Calculated properties

Formula  Space group  Case  Method  Remark  Result  expt.
MoCoSi  F-43m  on the lattice of HfCoSi  revPBE  -  theoretical band gap 0.00 eV  -
Ag3LiCl4  C2/m, monoclinic  (001)-plane biaxial strain: -1.5%  DFT-PBE  doubtful  hole mass (harmonic mean over directions) 0.907 m_e  -
WMoZn6N8  Pm, monoclinic  (010)-plane biaxial strain: +0.5%  HSE06@PBE  -  theoretical smallest direct gap 3.955 eV  -
AlScGaInO6  Cm, monoclinic  -  DFT-PBE  -  shortest distance from O to its first shell of neighbours 1.825 Å; longest distance from O to its first shell of neighbours 2.226 Å  -
tungsten trioxide  Cmcm, orthorhombic  -  DFT-PBE  -  theoretical band gap 1.35 eV  WO3 (P21/c): band gap = 2.72 eV
titanium disulfide  -  free-standing 2D crystal, cell parameters taken from VS2  DFT-PBEsol  doubtful  density of states within about 0.2 eV of the Fermi level 0.309 states/eV per atom  -
Mo2Hf2CN3  R-3m, rhombohedral  -  PET-MAD-S 1.6 (machine-learned potential)  -  formation energy -0.94 eV/atom  -
Ruddlesden-Popper ZrSr2O4  -  ε_[001] = -2.4%, uniaxial  DFT (LDA)  doubtful  hole mass (harmonic mean over directions) 1.473 m_e  -
ordered Sc0.5In0.5N  C2/m, monoclinic  [001], [010] shear strain component = +2.25%  SevenNet-0 (machine-learned potential)  -  energy relative to the unstrained cell 1.698 meV/atom; shear stress 1.973 GPa  -
tantalum dioxyfluoride  P4/mmm, tetragonal  ε_[001] = -2.4%, uniaxial  HSE06@PBE  -  theoretical smallest direct gap 4.312 eV  unstrained TaO2F (perovskite-type with empty A site, Pm-3m): band gap = 4.1 eV (powder, diffuse reflectance)
SbBN2  Amm2, orthorhombic  -  HSE06@PBE  -  theoretical smallest direct gap 2.560 eV  -
beta-cristobalite silica  Fd-3m, cubic  (111)-plane biaxial strain: -1%  Tersoff (force field)  -  energy relative to the unstrained cell 1.994 meV/atom; mean in-plane stress, positive in tension -1.744 GPa  -
ordered Sn0.25Si0.25Ge0.5  C2/m, monoclinic  (001)-plane biaxial strain: -1%  DFT-PBE  -  volume 25.3 Å³/atom  -
VLi2Se2  P-4m2, tetragonal  P-4m2 site ordering, fraction of unlike pairs = 67%  PET-OMat-S (machine-learned potential)  -  volume 21.4 Å³/atom  -
mercury telluride  P63/mmc, hexagonal  -  PBE+D3(BJ)  doubtful: it includes the strain energy of another functional's geometry  energy relative to the P3221 structure 128.1 meV/atom  -
HgCd3S2Se2  P3m1  +3% biaxial strain in the (0001) plane  DFT-PBEsol  -  lattice constant a 4.353 Å; lattice constant c 13.41 Å; density 5.734 g/cm³; mean distance to the nearest neighbour 2.595 Å; shortest distance from Hg to its first shell of neighbours 2.571 Å; longest distance from Hg to its first shell of neighbours 2.606 Å  -
MgZnO2  Cm  -  rigid-ion Morse (force field)  -  volume 11.8 Å³/atom  -
TiLa2O5  Pnma, orthorhombic  -  DFT (r2SCAN)  -  volume 15.5 Å³/atom  volume = 15.46 Å³/atom (293 K, diffraction)
VWO4  Cmmm, orthorhombic  (001)-plane biaxial strain: -1%  DFT (LDA)  -  density of states within about 0.2 eV of the Fermi level 0.560 states/eV per atom; energy relative to the unstrained cell 3.748 meV/atom; mean in-plane stress, positive in tension -5.697 GPa  -
Ni3Cu  Pm-3m, cubic  at a pressure of 8 GPa  DFT-PBE  without LO-TO splitting  highest zone-center phonon frequency 334 cm-1  -
VTaO5  P21/m, monoclinic  (010)-plane biaxial strain: -1.5%  LAK  -  theoretical band gap 1.86 eV  -
MgH4ZnO4  P2/m  -2.4% biaxial strain in the (100) plane  PBE+D4  -  energy relative to the unstrained cell 6.007 meV/atom; mean in-plane stress, positive in tension -5.133 GPa  -
AlCuI4  -  free-standing 2D crystal, in-plane εxx = εyy = +1%  GLLB-SC  -  hole mass (harmonic mean over directions) 0.708 m_e  -
Cr2ZnSe4  Fd-3m, cubic  -  DFT (LDA)  -  net magnetic moment 0.86 μB/atom  saturation moment per atom = 0.8571 μB (spinel, 2 K, magnetisation)
Pd2RuCo2Si5  P4mm, tetragonal  -  DFT-PBE  -  density of states within about 0.2 eV of the Fermi level 0.528 states/eV per atom  -
PtGeSTe  R3m, rhombohedral  -  DFT (r2SCAN)  -  formation energy -0.04 eV/atom  -
ordered Sc0.8Al0.2N  R-3m, rhombohedral  -  DFT-PBE  doubtful: it includes the strain energy of another functional's geometry  formation energy -1.72 eV/atom  -
CuAu-ordered In0.5Ga0.5Sb  -  -  PBE+D3(BJ)  without LO-TO splitting  highest zone-center phonon frequency 201 cm-1  -
niobium pentoxide  I4/mmm, tetragonal  -  PBE+D2  -  theoretical band gap 1.07 eV  Nb2O5 (phase not stated): band gap = 3.49 eV
GaBAs2  R3m, rhombohedral  cell parameters taken from GaBP2  DFT (LDA)  without LO-TO splitting  highest zone-center phonon frequency 730 cm-1  -
AlIn2YO6  R3, rhombohedral  +1.6% [0001] uniaxial strain, lateral dimensions fixed  DFT-PBEsol  -  mean electron effective mass 0.30 m_e  -
lead chloride  P42/mnm, tetragonal  cell parameters taken from CaCl2  WC  -  mean electron effective mass 0.52 m_e  -